rev-vdW-DF2 gives a sheet of Ge2Sb2Se5 in P-3m1, no. 164 (2 layers) a valence band maximum below the vacuum level of 5.15 eV. HSE06@PBE gives WHfO5 in Pmma, no. 51 a calculated widest DOS gap near the Fermi level E_F of 1.867 eV and a calculated energy gap between occupied and unoccupied states of 1.867 eV. GGA-PBE gives the (001) surface plane of B20 CrSi (11.4 Å film) (remark: doubtful) a DOS near E_F (about ±0.2 eV) of 1.021 states/eV per atom. GGA-PBEsol gives the (111) surface of fluorite-type SrCl2 in Fm-3m (8.0 Å film) a calculated lowest direct band-gap energy E_dir of 5.525 eV. Experiment gives bulk SrCl2 (Fm-3m) a band gap of 7.5 eV (Cl K and L2). SCAN predicts that a phosphorus-for-carbon substitution (PC) (site 3 of 5) in SnSi4C5 in P3m1, no. 156 (1 in 15) has a calculated widest DOS gap near the Fermi level E_F of 0.843 eV and a calculated energy gap between occupied and unoccupied states of 0.000 eV. WC gives In3AlP4 in P-43m, no. 215 (remark: doubtful: it includes the strain energy of another functional's geometry) a mixing enthalpy with respect to F-43m InP and F-43m AlP of 7.793 meV atom⁻¹. GGA-PBEsol predicts that the (11-20) surface plane of delta-WN in P-6m2, no. 187 (7.1 Å film) has a work function Φ of 4.60 eV. When WN (phase not stated) is measured, the work function is 5 eV (capacitor top electrode material). PBE+D3 gives the (10-10) surface plane of Al3Ga3As2PSb3 in P31m, no. 157 (18.8 Å film) (remark: doubtful: it includes the strain energy of another functional's geometry) a surface energy σ of 0.59 J m-2. r²SCAN predicts that an arsenic-for-germanium substitution (AsGe) (site 4 of 5) in Ge5Si3 in P3m1, no. 156 (1 in 45) (remark: doubtful) has a substitution energy of 0.52 eV. GGA-PBE predicts that the (010) surface plane of Ga5AlAs6 in Cm, no. 8 (6.1 Å film) has a ⟨d_NN⟩ of 2.484 Å, a vertical distance between the film's topmost and bottommost nuclei of 4.553 Å and a minimum interatomic distance of 2.470 Å. HSEsol predicts that the (11-20) surface plane of PtKCsCl3Br3 in R3m, no. 160 (11.2 Å film) has a calculated electronic band gap of 2.76 eV. SevenNet-l3i5 (machine-learned potential) predicts that the (100) surface of TiNbGeSi3 in C2 (4.2 Å film) has a surface energy σ of 1.50 J m-2. GGA-PBEsol predicts that a neutral vacant boron site (VB) (site 1 of 2) in AlMg2B6 in P6/mmm, no. 191 (36-atom cell, from the pure elements) has a formation enthalpy of 2.60 eV. rev-vdW-DF2 gives a sheet of ScGe2SbS5 in P3m1, no. 156 (1 layer) (remark: doubtful) a valence band maximum below the vacuum level of 6.59 eV. GGA-PBE gives a neutral native beryllium interstitial (Be_i) in BeSe in P63mc, no. 186 (under -3% of biaxial strain in the (0001) plane, 36-atom cell) a calculated widest DOS gap near the Fermi level E_F of 1.565 eV and a calculated energy gap between occupied and unoccupied states of 1.565 eV. Experimentally, undoped BeSe (F-43m) has a band gap of 4.0 eV. DFT-LDA gives Sb substituting for Sn (next to 4 Sn) in Sn5Ge3Si2 in Cm (1 in 15) (remark: doubtful) a DOS near E_F (about ±0.4 eV) of 0.153 states/eV per atom.